Calculated properties

| compound | space group | measured | functional | remark | formation energy [eV/atom] |
|---|---|---|---|---|---|
| Li₇Sn₂ | Cmmm, orthorhombic | formation enthalpy = -366 kJ/mol (taking Li₁₃Sn₅'s enthalpy from a CALPHAD assessment, at 298 K, from hydrogen sorption equilibria) | PBE | - | -0.4 |
| Sn₃As₄ | I4̄3d, cubic | - | PBE+D3(BJ) | doubtful: it includes the strain energy of another functional's geometry | 0.1 |